Relaxed structures from a DFT study of Au on Ta's site in Ta3N5 (Cmcm)

They can include metastable forms and reference structures, such as a clean host or a free molecule. Learned potentials proposed many of the starting structures, and made any amorphous part.

A periodic cell (AuN100Ta59, charge -3, atomic moments summing to 0.8 μB), relaxed in r2SCAN:
160
Lattice="5.8084 -5.1308 10.2984 5.8084 -5.1308 -10.2984 13.553 5.1308 0" pbc="T T T"
Ta 15.491 -1.369 -9.684
N 13.557 -1.971 -9.556
N 5.791 -4.652 -9.098
N 15.485 -2.432 -7.751
Ta 9.698 -3.113 -7.733
Ta 13.563 -3.116 -7.735
N 11.638 -2.43 -7.743
N 5.877 -4.7 -6.556
N 13.551 -4.654 -6.381
N 9.689 -4.647 -6.379
N 15.494 0.482 -6.384
N 9.721 -1.948 -5.957
N 13.565 -1.977 -5.922
N 17.399 -2.016 -5.947
N 21.273 -1.971 -5.883
Ta 9.663 -6.498 -5.763
Ta 7.735 -1.372 -5.791
Ta 11.63 -1.363 -5.772
Ta 15.497 -1.355 -5.757
Ta 19.319 -1.295 -5.764
Ta 17.418 -3.791 -4.555
Ta 13.563 -3.765 -4.542
Ta 9.711 -3.742 -4.542
Ta 15.534 1.403 -4.529
N 19.346 -3.3 -4.353
N 15.48 -3.166 -4.393
N 3.825 -3.065 -4.392
N 11.633 -3.144 -4.395
N 7.886 -2.954 -4.428
N 13.556 1.982 -4.394
Au 6.442 -4.302 -4.11
N 9.69 -5.609 -3.923
N 13.547 -5.617 -3.929
N 18.832 -0.749 -3.932
N 11.626 -0.48 -3.923
N 15.509 -0.487 -3.927
N 7.751 -0.434 -3.909
N 11.617 -7.831 -2.577
Ta 13.558 -7.157 -2.575
Ta 9.678 -7.149 -2.58
N 17.38 -2.812 -2.551
N 13.559 -2.71 -2.573
N 21.291 -2.697 -2.574
Ta 3.913 -2.062 -2.641
Ta 19.3 -2.09 -2.579
Ta 7.75 -1.989 -2.586
Ta 11.62 -2.021 -2.566
Ta 15.488 -2.024 -2.582
N 11.621 2.415 -2.574
N 15.473 2.406 -2.553
Ta 13.566 3.099 -2.574
N 9.716 -2.723 -2.542
N 5.846 -2.562 -2.427
N 9.683 -5.621 -1.227
N 13.563 -5.616 -1.234
N 17.419 -5.629 -1.227
N 21.308 -5.613 -1.234
N 3.841 -0.493 -1.225
N 7.804 -0.475 -1.214
N 11.615 -0.491 -1.227
N 15.49 -0.49 -1.227
N 19.391 -0.504 -1.238
N 9.681 -8.297 -0.766
N 13.554 -8.295 -0.763
N 3.874 -3.186 -0.765
N 9.687 1.972 -0.767
N 13.547 1.961 -0.753
Ta 5.826 -3.759 -0.653
N 7.773 -3.165 -0.734
N 11.633 -3.162 -0.742
N 15.478 -3.157 -0.74
N 19.346 -3.2 -0.731
Ta 11.616 -8.902 -0.614
Ta 9.69 -3.772 -0.621
Ta 13.559 -3.772 -0.612
Ta 17.409 -3.779 -0.615
Ta 21.294 -3.76 -0.624
Ta 7.754 1.371 -0.62
Ta 11.621 1.362 -0.62
Ta 15.498 1.368 -0.624
Ta 9.687 -6.513 0.627
Ta 13.558 -6.508 0.619
Ta 17.425 -6.509 0.614
Ta 3.873 -1.375 0.591
Ta 7.756 -1.382 0.617
Ta 11.614 -1.384 0.624
Ta 15.486 -1.365 0.622
Ta 19.361 -1.366 0.608
Ta 13.554 3.76 0.618
N 11.624 -7.093 0.74
N 15.5 -7.109 0.743
N 21.293 -1.974 0.747
N 5.811 -1.972 0.756
N 9.686 -1.981 0.775
N 13.553 -1.963 0.769
N 17.421 -1.976 0.755
N 11.617 3.156 0.753
N 15.489 3.156 0.76
N 5.798 -4.652 1.223
N 9.695 -4.664 1.23
N 13.562 -4.652 1.225
N 17.404 -4.665 1.24
N 21.291 -4.653 1.22
N 3.888 0.473 1.222
N 7.744 0.48 1.224
N 11.605 0.471 1.217
N 15.482 0.483 1.231
Ta 11.626 -8.206 2.612
N 9.666 -7.577 2.556
N 13.593 -7.547 2.551
Ta 5.793 -3.118 2.564
Ta 9.669 -3.149 2.596
Ta 13.558 -3.11 2.583
Ta 17.427 -3.112 2.569
Ta 21.296 -3.114 2.575
N 11.613 -2.454 2.578
N 3.864 -2.43 2.582
N 7.739 -2.442 2.574
N 15.495 -2.423 2.574
N 19.354 -2.431 2.562
Ta 11.614 2.015 2.565
Ta 15.472 2.024 2.586
N 13.544 2.669 2.56
N 9.63 -4.66 3.938
N 5.801 -4.649 3.922
N 13.602 -4.608 3.926
N 17.451 -4.643 3.924
N 11.594 0.46 3.905
N 15.504 0.486 3.922
N 11.64 -6.952 4.231
N 5.801 -1.968 4.385
N 9.671 -1.966 4.382
N 17.431 -1.971 4.379
N 21.287 -1.97 4.36
N 13.557 -1.929 4.376
Ta 7.735 -1.376 4.528
Ta 11.607 -1.384 4.525
Ta 15.498 -1.364 4.532
Ta 19.37 -1.375 4.531
Ta 9.73 -6.581 4.587
Ta 9.678 -3.786 5.739
Ta 5.805 -3.765 5.763
Ta 13.564 -3.757 5.755
Ta 17.441 -3.758 5.766
Ta 15.475 1.373 5.768
N 3.876 -3.156 5.91
N 7.742 -3.167 5.909
N 11.617 -3.169 5.901
N 15.501 -3.153 5.905
N 9.732 -5.6 6.402
N 11.575 -0.506 6.368
N 15.534 -0.487 6.372
N 19.368 -0.483 6.375
N 9.678 -2.7 7.725
N 13.559 -2.681 7.724
Ta 11.612 -2.032 7.716
Ta 15.499 -2.019 7.717
N 19.37 -0.491 9.062
N 11.622 -3.181 9.527
Ta 9.681 -3.784 9.667

A periodic cell (AuN100Ta59, charge -1, atomic moments summing to 0.8 μB), relaxed in r2SCAN:
160
Lattice="5.8084 -5.1308 10.2984 5.8084 -5.1308 -10.2984 13.553 5.1308 0" pbc="T T T"
Ta 15.487 -1.362 -9.683
N 13.552 -1.966 -9.539
N 5.803 -4.643 -9.108
Ta 9.676 -3.107 -7.727
Ta 13.55 -3.113 -7.728
N 11.616 -2.431 -7.729
N 15.484 -2.429 -7.732
N 5.806 -4.734 -6.601
N 9.679 -4.651 -6.379
N 13.552 -4.652 -6.379
N 15.49 0.478 -6.382
N 5.806 -2.01 -5.863
N 9.696 -1.968 -5.917
N 13.559 -1.975 -5.916
N 17.424 -1.983 -5.919
N 21.297 -1.981 -5.921
Ta 9.674 -6.506 -5.778
Ta 11.628 -1.371 -5.767
Ta 15.497 -1.376 -5.778
Ta 19.36 -1.353 -5.768
Ta 7.772 -1.392 -5.738
Au 5.808 -3.723 -4.603
Ta 9.698 -3.781 -4.529
Ta 13.56 -3.767 -4.535
Ta 17.432 -3.764 -4.534
Ta 15.474 1.349 -4.533
N 11.633 -3.154 -4.392
N 15.493 -3.167 -4.392
N 19.361 -3.175 -4.395
N 3.804 -3.141 -4.361
N 7.814 -3.14 -4.363
N 13.539 1.975 -4.394
N 19.363 -0.53 -3.955
N 9.688 -5.628 -3.931
N 13.554 -5.618 -3.928
N 7.788 -0.481 -3.908
N 11.624 -0.483 -3.925
N 15.483 -0.497 -3.93
N 11.618 -7.834 -2.582
Ta 9.678 -7.153 -2.581
Ta 13.559 -7.152 -2.58
N 9.709 -2.713 -2.563
N 13.563 -2.716 -2.573
N 17.428 -2.705 -2.577
N 21.297 -2.701 -2.58
Ta 3.874 -2.022 -2.563
Ta 7.754 -2.021 -2.565
Ta 11.628 -2.024 -2.576
Ta 15.498 -2.025 -2.578
Ta 19.363 -1.972 -2.597
N 11.609 2.42 -2.575
N 15.465 2.415 -2.564
Ta 13.552 3.106 -2.581
N 5.811 -2.545 -2.43
N 9.68 -5.614 -1.233
N 13.562 -5.614 -1.232
N 17.435 -5.613 -1.229
N 21.292 -5.611 -1.231
N 3.844 -0.478 -1.215
N 7.781 -0.479 -1.213
N 11.622 -0.487 -1.227
N 15.486 -0.488 -1.23
N 19.362 -0.46 -1.231
N 9.676 -8.293 -0.768
N 13.553 -8.29 -0.767
N 11.63 -3.161 -0.753
N 15.497 -3.163 -0.758
N 19.362 -3.143 -0.764
N 9.677 1.976 -0.759
N 13.54 1.97 -0.754
N 3.856 -3.163 -0.746
N 7.763 -3.162 -0.745
Ta 11.614 -8.896 -0.643
Ta 9.691 -3.763 -0.623
Ta 13.562 -3.764 -0.621
Ta 17.436 -3.757 -0.628
Ta 21.289 -3.755 -0.631
Ta 5.809 -3.733 -0.637
Ta 7.746 1.369 -0.617
Ta 11.609 1.364 -0.62
Ta 15.48 1.366 -0.624
Ta 9.679 -6.5 0.612
Ta 13.552 -6.502 0.614
Ta 17.426 -6.498 0.614
Ta 3.865 -1.366 0.621
Ta 7.754 -1.369 0.621
Ta 11.621 -1.374 0.617
Ta 15.488 -1.371 0.616
Ta 19.36 -1.352 0.611
Ta 13.547 3.757 0.607
N 11.615 -7.099 0.732
N 15.489 -7.098 0.759
N 5.81 -1.954 0.76
N 9.69 -1.974 0.768
N 13.556 -1.975 0.765
N 17.427 -1.966 0.758
N 21.294 -1.964 0.755
N 11.61 3.162 0.758
N 15.482 3.161 0.76
N 9.689 -4.654 1.224
N 13.555 -4.654 1.223
N 5.807 -4.639 1.229
N 17.428 -4.647 1.221
N 21.293 -4.641 1.22
N 3.865 0.488 1.23
N 7.743 0.484 1.229
N 11.606 0.478 1.222
N 15.481 0.477 1.222
Ta 11.611 -8.241 2.547
N 9.681 -7.541 2.576
N 13.548 -7.539 2.579
Ta 5.803 -3.114 2.564
Ta 9.682 -3.125 2.576
Ta 13.548 -3.126 2.577
Ta 17.422 -3.115 2.568
Ta 21.293 -3.107 2.566
N 3.87 -2.433 2.567
N 7.748 -2.44 2.574
N 11.618 -2.441 2.576
N 15.486 -2.442 2.572
N 19.359 -2.43 2.567
Ta 11.613 2.012 2.571
Ta 15.477 2.013 2.57
N 13.546 2.666 2.55
N 9.701 -4.664 3.929
N 13.528 -4.665 3.929
N 17.43 -4.65 3.92
N 5.801 -4.649 3.921
N 11.611 0.474 3.92
N 15.487 0.476 3.92
N 5.806 -1.971 4.383
N 9.68 -1.975 4.386
N 13.551 -1.975 4.386
N 17.418 -1.972 4.38
N 21.28 -1.969 4.379
Ta 7.742 -1.373 4.526
Ta 11.615 -1.373 4.53
Ta 15.485 -1.371 4.529
Ta 19.35 -1.368 4.529
Ta 9.65 -6.521 4.561
Ta 5.808 -3.764 5.759
Ta 9.681 -3.772 5.764
Ta 13.553 -3.773 5.764
Ta 17.421 -3.765 5.763
Ta 15.484 1.369 5.764
N 3.873 -3.166 5.905
N 7.746 -3.163 5.905
N 11.617 -3.172 5.913
N 15.486 -3.163 5.906
N 9.64 -5.612 6.389
N 11.619 -0.489 6.371
N 15.49 -0.486 6.37
N 19.358 -0.483 6.37
N 9.683 -2.699 7.722
N 13.554 -2.702 7.724
Ta 11.622 -2.021 7.722
Ta 15.49 -2.019 7.721
N 19.358 -0.488 9.058
N 11.616 -3.162 9.538
Ta 9.677 -3.763 9.681

A periodic cell (AuN100Ta59, charge -2), relaxed in r2SCAN:
160
Lattice="5.8084 -5.1308 10.2984 5.8084 -5.1308 -10.2984 13.553 5.1308 0" pbc="T T T"
Ta 15.49 -1.361 -9.68
N 13.551 -1.959 -9.536
N 5.888 -4.66 -9.16
Ta 9.66 -3.116 -7.73
Ta 13.545 -3.104 -7.718
N 11.616 -2.416 -7.725
N 15.478 -2.422 -7.732
N 18.938 0.315 -6.712
N 9.653 -4.641 -6.363
N 13.551 -4.649 -6.372
N 15.481 0.49 -6.383
N 21.29 -1.977 -5.957
N 5.853 -2.073 -5.93
N 9.685 -1.966 -5.915
N 13.556 -1.968 -5.902
N 17.393 -2.029 -5.904
Ta 9.664 -6.507 -5.789
Ta 11.619 -1.368 -5.769
Ta 15.486 -1.351 -5.768
Ta 19.31 -1.38 -5.834
Ta 7.769 -1.382 -5.706
Au 6.161 -3.936 -4.969
Ta 9.703 -3.768 -4.506
Ta 13.562 -3.768 -4.527
Ta 17.429 -3.772 -4.53
Ta 15.52 1.395 -4.514
N 11.628 -3.153 -4.387
N 15.484 -3.173 -4.382
N 19.359 -3.223 -4.416
N 13.547 1.979 -4.405
N 3.813 -3.084 -4.348
N 7.843 -3.068 -4.241
N 19.61 -0.597 -4.035
N 9.688 -5.625 -3.934
N 13.557 -5.623 -3.929
N 7.769 -0.456 -3.893
N 11.628 -0.481 -3.924
N 15.52 -0.485 -3.93
N 11.62 -7.834 -2.6
Ta 9.681 -7.153 -2.595
Ta 13.566 -7.157 -2.583
N 13.566 -2.72 -2.567
N 17.441 -2.686 -2.594
N 21.308 -2.721 -2.593
Ta 3.908 -2.055 -2.612
Ta 11.632 -2.018 -2.565
Ta 15.505 -2.018 -2.589
Ta 19.396 -1.959 -2.633
N 11.608 2.405 -2.577
Ta 13.553 3.09 -2.591
N 9.733 -2.705 -2.528
Ta 7.735 -2.003 -2.503
N 15.45 2.395 -2.545
N 5.824 -2.487 -2.359
N 19.351 -0.452 -1.26
N 9.685 -5.614 -1.242
N 13.56 -5.624 -1.231
N 17.439 -5.613 -1.232
N 21.296 -5.613 -1.234
N 3.822 -0.479 -1.212
N 7.807 -0.457 -1.178
N 11.627 -0.49 -1.221
N 15.473 -0.493 -1.231
N 9.681 -8.298 -0.782
N 13.555 -8.294 -0.777
N 15.509 -3.17 -0.768
N 19.372 -3.142 -0.79
N 9.68 1.983 -0.755
N 13.533 1.961 -0.751
Ta 11.618 -8.907 -0.67
Ta 5.808 -3.711 -0.662
N 3.853 -3.177 -0.745
N 7.781 -3.16 -0.716
N 11.648 -3.164 -0.736
Ta 9.706 -3.764 -0.628
Ta 13.575 -3.777 -0.622
Ta 17.45 -3.754 -0.641
Ta 21.293 -3.756 -0.641
Ta 7.749 1.384 -0.598
Ta 11.608 1.362 -0.617
Ta 15.484 1.363 -0.632
Ta 9.678 -6.5 0.605
Ta 13.553 -6.521 0.624
Ta 17.424 -6.495 0.616
Ta 3.867 -1.366 0.602
Ta 7.764 -1.364 0.647
Ta 11.628 -1.388 0.622
Ta 15.496 -1.375 0.609
Ta 19.367 -1.345 0.582
Ta 13.549 3.738 0.582
N 11.608 -7.118 0.727
N 17.438 -1.966 0.749
N 21.296 -1.965 0.738
N 15.492 -7.097 0.756
N 9.7 -1.976 0.78
N 13.567 -1.983 0.771
N 5.815 -1.947 0.759
N 15.481 3.149 0.758
N 11.609 3.164 0.764
N 9.7 -4.661 1.225
N 13.566 -4.666 1.226
N 5.82 -4.641 1.215
N 17.441 -4.641 1.212
N 21.3 -4.638 1.214
N 3.879 0.482 1.231
N 7.743 0.494 1.25
N 11.596 0.469 1.219
N 15.493 0.465 1.219
Ta 11.573 -8.281 2.511
N 13.549 -7.596 2.548
Ta 5.803 -3.119 2.55
N 13.536 2.615 2.543
N 9.675 -7.522 2.561
Ta 9.693 -3.147 2.585
Ta 13.561 -3.136 2.576
Ta 17.436 -3.114 2.56
Ta 21.295 -3.109 2.565
N 11.628 -2.46 2.577
N 15.499 -2.45 2.569
N 3.877 -2.439 2.562
N 7.756 -2.449 2.574
N 19.37 -2.423 2.562
Ta 11.596 1.99 2.571
Ta 15.482 2.006 2.56
N 5.801 -4.652 3.912
N 9.737 -4.685 3.934
N 13.543 -4.671 3.934
N 17.43 -4.651 3.914
N 11.593 0.457 3.915
N 15.507 0.467 3.909
N 5.808 -1.966 4.374
N 9.682 -1.977 4.38
N 13.558 -1.972 4.377
N 17.428 -1.974 4.375
N 21.301 -1.959 4.376
Ta 7.742 -1.375 4.524
Ta 11.614 -1.382 4.531
Ta 15.493 -1.377 4.524
Ta 19.361 -1.372 4.524
Ta 9.688 -6.574 4.591
Ta 5.811 -3.767 5.745
Ta 9.69 -3.786 5.746
Ta 15.482 1.363 5.745
Ta 13.558 -3.764 5.77
Ta 17.432 -3.764 5.761
N 3.874 -3.161 5.886
N 7.752 -3.173 5.897
N 11.622 -3.172 5.913
N 15.494 -3.16 5.901
N 9.694 -5.606 6.4
N 11.606 -0.501 6.37
N 15.5 -0.488 6.366
N 19.369 -0.485 6.364
N 9.686 -2.699 7.721
N 13.558 -2.697 7.726
Ta 11.619 -2.024 7.723
Ta 15.492 -2.019 7.718
N 19.328 -0.504 9.038
N 11.618 -3.161 9.54
Ta 9.679 -3.775 9.673

A periodic cell (AuN50Ta29, charge -3, atomic moments summing to 0.8 μB), relaxed in r2SCAN with forces of up to 0.13 eV/Å left:
80
Lattice="0 -10.2616 0 0 0 10.2984 -9.6807 -5.1308 0" pbc="T T T"
Ta -7.729 -11.635 0.607
Ta -3.85 -11.627 0.613
Ta -9.661 -6.477 0.585
Ta -5.79 -6.495 0.619
Ta -1.908 -6.499 0.601
N -9.666 -12.193 0.709
N -5.785 -12.227 0.75
N -7.731 -7.082 0.748
N -3.862 -7.096 0.745
N -1.918 -1.95 0.748
N -9.666 -14.867 1.112
N -7.748 -9.786 1.226
N -3.881 -9.771 1.216
N -1.908 -4.653 1.226
N -5.774 -4.641 1.217
N -7.708 -12.696 2.544
N -9.669 -7.606 2.521
N -5.801 -7.547 2.547
N -3.85 -2.409 2.549
Ta -9.678 -13.371 2.621
Ta -7.754 -8.252 2.568
Ta -3.877 -8.232 2.56
N -1.945 -7.57 2.551
Ta -5.795 -3.099 2.568
Ta -1.921 -3.12 2.568
N -9.665 -14.943 3.709
N -7.685 -9.774 3.905
N -3.876 -9.765 3.91
N -5.767 -4.635 3.912
N -1.964 -4.643 3.904
N -9.665 -12.059 4.233
N -7.734 -7.082 4.345
N -5.775 -12.223 4.354
N -3.877 -7.089 4.354
Ta -9.666 -6.375 4.444
N -1.918 -1.954 4.351
Ta -7.76 -11.672 4.546
Ta -3.844 -11.614 4.522
Ta -5.803 -6.481 4.525
Ta -1.889 -6.54 4.539
Ta -7.725 -8.879 5.705
Ta -1.923 -3.749 5.706
Ta -3.852 -8.859 5.752
Ta -5.8 -3.727 5.761
N -7.668 -13.318 5.91
N -9.662 -8.411 5.925
N -5.79 -8.254 5.888
N -1.98 -8.185 5.917
N -3.853 -3.121 5.89
N -9.659 -5.833 6.311
N -7.638 -10.701 6.357
N -3.819 -10.723 6.365
N -5.828 -5.592 6.364
N -2.004 -5.571 6.356
Au -9.659 -14.186 6.779
N -5.731 -12.967 7.737
Ta -3.825 -12.267 7.711
Ta -7.676 -12.214 7.679
N -7.71 -7.878 7.732
N -3.913 -7.833 7.742
Ta -9.655 -7.238 7.686
Ta -5.804 -7.139 7.718
Ta -1.95 -7.091 7.671
N -1.933 -2.742 7.731
N -9.658 -12.428 7.941
N -9.658 -5.651 9.033
N -7.58 -10.718 9.079
N -3.846 -10.729 9.06
N -5.796 -5.601 9.06
N -2.061 -5.588 9.081
N -7.709 -13.42 9.511
N -1.933 -8.297 9.502
Ta -9.667 -14.004 9.621
N -9.665 -8.326 9.56
N -5.796 -8.266 9.557
N -3.853 -3.13 9.559
Ta -7.721 -8.887 9.679
Ta -3.862 -8.876 9.664
Ta -1.938 -3.757 9.677
Ta -5.792 -3.749 9.667

A periodic cell (AuN50Ta29), relaxed in HSE06 with forces of up to 0.17 eV/Å left:
80
Lattice="0 -10.2616 0 0 0 10.2984 -9.6807 -5.1308 0" pbc="T T T"
Ta -7.741 -11.626 0.611
Ta -3.868 -11.635 0.612
Ta -9.677 -6.507 0.634
Ta -5.806 -6.507 0.614
Ta -1.931 -6.499 0.612
N -5.81 -12.242 0.762
N -7.745 -7.107 0.765
N -3.87 -7.11 0.761
N 0.001 -7.108 0.751
N -1.938 -1.975 0.768
N -7.753 -9.781 1.216
N -3.871 -9.783 1.213
N -5.816 -4.653 1.213
N -1.928 -4.649 1.215
N -0.006 -9.776 1.254
N -7.752 -12.675 2.581
Ta -7.759 -8.258 2.57
Ta -3.882 -8.251 2.563
Ta -0.013 -8.243 2.572
N -5.809 -7.583 2.564
N -1.934 -7.542 2.578
Ta -5.821 -3.12 2.567
Ta -1.942 -3.125 2.57
N -3.874 -2.451 2.568
N -0.002 -2.428 2.57
N -7.769 -9.791 3.934
N -3.875 -9.796 3.921
N -0.008 -9.757 3.929
N -5.806 -4.662 3.923
N -1.913 -4.66 3.933
N -5.796 -12.246 4.373
N -7.745 -7.118 4.37
N -3.889 -7.12 4.373
N -1.933 -1.989 4.375
Ta -3.857 -11.654 4.524
Ta -7.707 -11.644 4.541
N -0.005 -7.112 4.453
Ta -5.817 -6.516 4.526
Ta -1.972 -6.508 4.545
Ta -9.675 -6.512 4.578
Ta -3.893 -8.926 5.745
Ta -7.743 -8.894 5.765
Au -0.002 -8.787 5.757
Ta -5.792 -3.793 5.759
Ta -1.934 -3.759 5.765
N -7.689 -13.425 5.905
N -9.674 -8.265 5.904
N -5.818 -8.287 5.914
N -1.991 -8.29 5.919
N -3.856 -3.156 5.908
N -3.874 -10.759 6.359
N -7.693 -10.744 6.369
N -9.671 -5.625 6.366
N -5.793 -5.628 6.36
N -1.986 -5.611 6.369
N -5.792 -12.961 7.719
N -9.676 -12.934 7.707
Ta -7.71 -12.275 7.712
Ta -3.851 -12.28 7.721
N -7.744 -7.836 7.733
N -3.883 -7.832 7.726
Ta -5.803 -7.152 7.726
Ta -9.671 -7.091 7.72
Ta -1.949 -7.146 7.717
N -1.925 -2.693 7.724
N -7.746 -10.742 9.074
N -3.865 -10.746 9.076
N -9.675 -5.594 9.098
N -5.808 -5.615 9.077
N -1.93 -5.609 9.075
N -7.742 -13.413 9.527
N -5.808 -8.289 9.54
N -1.933 -8.28 9.527
N -3.867 -3.157 9.534
N 0 -3.131 9.541
Ta -7.754 -8.885 9.668
Ta -3.876 -8.892 9.674
Ta -0.001 -8.88 9.684
Ta -5.809 -3.761 9.678
Ta -1.931 -3.755 9.675

A periodic cell (AuN50Ta29, charge -1, net moment 1 μB), relaxed in HSE06 with forces of up to 0.15 eV/Å left:
80
Lattice="0 -10.2616 0 0 0 10.2984 -9.6807 -5.1308 0" pbc="T T T"
Ta -7.734 -11.627 0.612
Ta -3.863 -11.633 0.619
Ta -9.676 -6.494 0.602
Ta -5.81 -6.505 0.621
Ta -1.937 -6.498 0.616
N 0 -7.091 0.74
N -5.803 -12.237 0.771
N -7.749 -7.098 0.771
N -3.877 -7.107 0.768
N -1.934 -1.969 0.773
N -7.751 -9.782 1.221
N -3.883 -9.782 1.222
N -0.007 -9.767 1.192
N -5.803 -4.651 1.221
N -1.935 -4.65 1.221
Ta -0.012 -8.25 2.542
N -7.748 -12.679 2.577
Ta -7.77 -8.267 2.572
Ta -3.888 -8.249 2.565
N -5.813 -7.583 2.568
N -1.937 -7.548 2.574
Ta -5.817 -3.118 2.571
Ta -1.933 -3.133 2.573
N -0.002 -2.473 2.556
N -3.87 -2.447 2.573
N 0 -9.869 3.712
N -7.772 -9.803 3.938
N -3.868 -9.788 3.93
N -5.813 -4.656 3.931
N -1.911 -4.673 3.938
N -5.793 -12.24 4.372
N -0.004 -7.155 4.434
N -7.746 -7.121 4.371
N -3.891 -7.11 4.369
N -1.933 -1.992 4.375
Ta -3.852 -11.647 4.528
Ta -9.675 -6.49 4.543
Ta -5.822 -6.51 4.532
Ta -7.714 -11.665 4.561
Ta -1.967 -6.53 4.565
Au -0.004 -8.849 5.678
Ta -7.751 -8.901 5.759
Ta -3.889 -8.909 5.761
Ta -5.793 -3.776 5.772
Ta -1.925 -3.768 5.759
N -7.669 -13.396 5.935
N -9.675 -8.311 5.914
N -5.819 -8.277 5.914
N -2.013 -8.261 5.946
N -3.854 -3.148 5.91
N -9.678 -5.653 6.339
N -3.873 -10.755 6.366
N -7.689 -10.742 6.377
N -5.798 -5.623 6.366
N -1.985 -5.609 6.378
N -5.778 -12.969 7.737
Ta -7.729 -12.274 7.726
Ta -3.852 -12.278 7.721
N -7.743 -7.839 7.737
N -3.899 -7.84 7.746
Ta -9.671 -7.102 7.701
Ta -5.804 -7.148 7.726
Ta -1.925 -7.144 7.733
N -1.927 -2.698 7.73
N -9.676 -12.795 7.865
N -7.711 -10.731 9.085
N -3.868 -10.743 9.082
N -9.672 -5.591 9.067
N -5.803 -5.612 9.082
N -1.963 -5.6 9.086
N -7.72 -13.415 9.546
N -1.954 -8.287 9.544
N -3.859 -3.146 9.548
N 0 -3.132 9.541
Ta -0.001 -8.855 9.647
N -5.818 -8.277 9.554
Ta -7.755 -8.881 9.671
Ta -3.887 -8.887 9.673
Ta -5.8 -3.758 9.678
Ta -1.933 -3.752 9.677

A periodic cell (AuN50Ta29, charge -2), relaxed in HSE06 with forces of up to 0.14 eV/Å left:
80
Lattice="0 -10.2616 0 0 0 10.2984 -9.6807 -5.1308 0" pbc="T T T"
Ta -7.731 -11.632 0.629
Ta -3.856 -11.637 0.627
Ta -5.807 -6.505 0.63
Ta -1.92 -6.53 0.607
Ta -0.006 -1.385 0.646
N -9.669 -12.256 0.777
N -5.797 -12.225 0.757
N -7.749 -7.104 0.76
N -3.873 -7.115 0.755
N -1.936 -1.997 0.766
N -7.76 -9.776 1.231
N -3.886 -9.783 1.221
N -5.799 -4.651 1.227
N -1.95 -4.69 1.229
N -0.018 -9.809 1.277
N -3.867 -2.439 2.543
Ta -9.671 -13.351 2.626
N -7.705 -12.667 2.558
Ta -7.764 -8.23 2.597
Ta -3.891 -8.241 2.581
N -1.952 -7.629 2.576
N -5.829 -7.535 2.566
Ta -5.795 -3.105 2.579
Ta -1.955 -3.144 2.583
N -0.011 -2.464 2.576
N -3.877 -9.767 3.929
N -7.671 -9.72 3.946
N -2.007 -4.657 3.942
N -5.79 -4.631 3.935
N -9.432 -14.907 3.979
N -9.669 -12.045 4.202
N -5.776 -12.208 4.345
N -1.958 -1.987 4.343
N -7.764 -7.072 4.401
N -3.909 -7.093 4.353
Ta -7.754 -11.609 4.49
Ta -3.86 -11.605 4.551
Ta -1.904 -6.571 4.565
Ta -5.83 -6.491 4.553
Ta -0.038 -1.33 4.576
Ta -1.936 -3.799 5.732
Ta -5.776 -3.727 5.741
Ta -7.749 -8.876 5.776
Ta -3.863 -8.84 5.761
N -7.634 -13.196 5.856
N -5.808 -8.229 5.932
N -2.029 -8.168 5.899
N -0.008 -3.23 5.936
N -3.865 -3.141 5.921
Au -9.252 -14.353 6.049
N -7.727 -10.693 6.389
N -3.859 -10.729 6.367
N -5.847 -5.573 6.381
N -1.893 -5.615 6.397
N -0.48 -0.693 6.383
Ta -3.851 -12.27 7.732
Ta -7.711 -12.241 7.718
N -7.75 -7.802 7.748
Ta -1.908 -7.205 7.659
Ta -5.813 -7.136 7.738
Ta -0.055 -2.066 7.743
N -9.609 -13.051 7.764
N -5.788 -12.939 7.751
N -3.875 -7.821 7.765
N -1.966 -2.781 7.763
N -7.731 -10.73 9.086
N -3.848 -10.742 9.078
N -9.631 -5.64 9.099
N -5.806 -5.606 9.086
N -1.912 -5.648 9.086
N -5.807 -8.282 9.543
N -1.909 -8.32 9.529
N -7.722 -13.409 9.568
N -3.87 -3.156 9.556
N -0.011 -3.19 9.567
Ta -9.653 -14.049 9.712
Ta -7.75 -8.879 9.698
Ta -3.86 -8.887 9.682
Ta -5.805 -3.756 9.692
Ta -1.948 -3.8 9.681
